Ag₅AuIn₂ (I4/mmm, #139) was studied in hybrid DFT (HSE06), where its computed VBM–CBM gap equals 0.00 eV. Within SOGGA, Ti3Nb3Pt2 (Pmm2) is found to have a computed VBM–CBM gap of 0.00 eV. Y₄AlGa₃O₁₂ (P-1, #2) was studied in hybrid DFT (HSE06), where its computed VBM–CBM gap equals 6.29 eV. SrInGeH (P3m1, #156) (on the lattice of SrInSnH) was studied in GW (G0W0 from HSE06), where its computed VBM–CBM gap equals 0.56 eV. Within DFT (PBEsol), LiScAlBiO₆ (R3, #146) (-3% uniaxial strain along [1-100]) is found to have a computed VBM–CBM gap of 1.30 eV. Within hybrid DFT (HSE06), BaTeF₆ (C2/m, #12) (remark: doubtful) is found to have a computed VBM–CBM gap of 5.65 eV. γ'-MoC (P63/mmc) (on the lattice of MoN) was studied in HISS, where its computed VBM–CBM gap equals 0.00 eV. Experimentally, unstrained MoC (phase not stated) has a band gap of 0 eV (a metal, no gap). HfTiNbSe₆ (R3, #146) was studied in HSE06+D3(BJ), where its computed VBM–CBM gap equals 0.00 eV. K₃NaO₂ (P-4m2, #115) was studied in DFT (r2SCAN), where its computed VBM–CBM gap equals 2.10 eV. Within hybrid DFT (HSE06), LiK₂Rb₂F₅ (C2/m, #12) is found to have a computed VBM–CBM gap of 7.76 eV. Hf₂Ge (I4/mcm, #140) (-3% biaxial strain in the (001) plane, other dimensions held) was studied in DFT (LDA), where its computed VBM–CBM gap equals 0.00 eV. Experimentally, unstrained Hf2Ge (I4/mcm) has a band gap of 0 eV (metallic, no gap). B3 MgTe (-1% uniaxial strain along [001]) was studied in hybrid DFT (HSE06), where its computed VBM–CBM gap equals 3.23 eV. In the lab, unstrained MgTe (F-43m) shows a band gap of 3.5 eV (quoted in the Experimental column of Table 1). V₂WRu (Fm-3m, #225) (at 3 GPa) was studied in hybrid DFT (HSE06), where its computed VBM–CBM gap equals 0.00 eV. Within HISS, chalcopyrite CuAlS₂ (+1% uniaxial strain along [001]) is found to have a computed VBM–CBM gap of 3.70 eV. In the lab, unstrained CuAlS2 (I-42d) shows a band gap of 3.4 eV. Within LDA (VWN), Ba₂Lu₂O₅ (P4/mmm, #123) (at 8 GPa) is found to have a computed VBM–CBM gap of 1.82 eV. Within GW (G0W0 from r²SCAN), AuAlSe2 (P42/m) (on the lattice of AgAlSe2) is found to have a computed VBM–CBM gap of 4.29 eV. InGaS2 (R3m) was studied in RS-DDH+SOC, where its computed VBM–CBM gap equals 2.14 eV. HfO2 (Pca21) (-1% biaxial strain in the (001) plane) was studied in hybrid DFT (HSE06), where its computed VBM–CBM gap equals 6.03 eV. Measurements on unstrained HfO2 (monoclinic, P21/c) find a band gap of 5.7 eV. Within DFT (r2SCAN), Zn₂CdS₂Se (P3m1, #156) is found to have a computed VBM–CBM gap of 0.00 eV. Within r²SCAN+SOC, Mg₂ScPd₃ (P4/mmm, #123) (+3% uniaxial strain along [110]) is found to have a computed VBM–CBM gap of 0.00 eV. SrBrI (C2/m) was studied in hybrid DFT (HSE06), where its computed VBM–CBM gap equals 5.08 eV. As measured, SrBrI (Pnma) has an optical gap of 5.7 eV (78 K). Within SCAN, LaNiCuSi (P-6m2, #187) (on the lattice of SrNiCuSi) is found to have a computed VBM–CBM gap of 0.00 eV. Be3Cd2Zn2Se7 (R3m) was studied in r²SCAN+D4, where its computed VBM–CBM gap equals 1.71 eV. Within RS-DDH, rhombohedral MoS₂ is found to have a computed VBM–CBM gap of 1.45 eV.